Computed values

crystal & space group & functional & remark & average volume per atom [Å³ per atom] & experiment \\
\hline
Ag₂GeS₃ & Cc & PBEsol & - & 21.6 & Ag2GeS3 (Cmc21): volume 22.06 Å³/atom (diffraction) \\
SnAgPd₄ & C2/m & r2SCAN & - & 16.0 & - \\
MoV₃ & Cmcm & r2SCAN+D3(BJ)-ATM & - & 13.7 & - \\
HfTa6Mo2 & C2/m & PET-OMAD-S (machine-learned potential) & - & 17.4 & - \\
Cd₃PbSe₂S₂ & Cm & PET-MAD-S 1.6 (machine-learned potential) & - & 27.9 & - \\
Lu₂Na₂SO₃ & C2 & r2SCAN & doubtful: the cell's symmetry or starting geometry may have kept it from a lower structure & 15.4 & - \\
Ca2ZrSnPN3 & Pm & MACE-MPA-0 (machine-learned potential) & - & 15.7 & - \\
Pb2SrCaTe4 & P2/m & HSE06 & - & 35.1 & - \\
Pd₈PtAs₂ & C2/m & PBEsol & - & 14.9 & - \\
V₃HfTa₄C₆ & P1 & SevenNet-l3i5 (machine-learned potential) & - & 11.9 & - \\
HgCd₂Te₃ & Cc & PET-OMAD-S (machine-learned potential) & - & 34.4 & - \\
Fe₂Sm₂O₃Se₂ & I4/mmm & PBEsol & - & 15.3 & - \\
GaCuZr₄ & P4/mcc & r2SCAN+rVV10 & - & 19.6 & - \\
Hf2PtS3Se3 & Cm & rVV10 & - & 22.9 & - \\
ordered MgSe₀.₅Te₀.₅ & P3m1 & HSE06 & - & 29.8 & - \\
NbNaK₂O₄ & I4̄ & PBEsol & - & 18.9 & - \\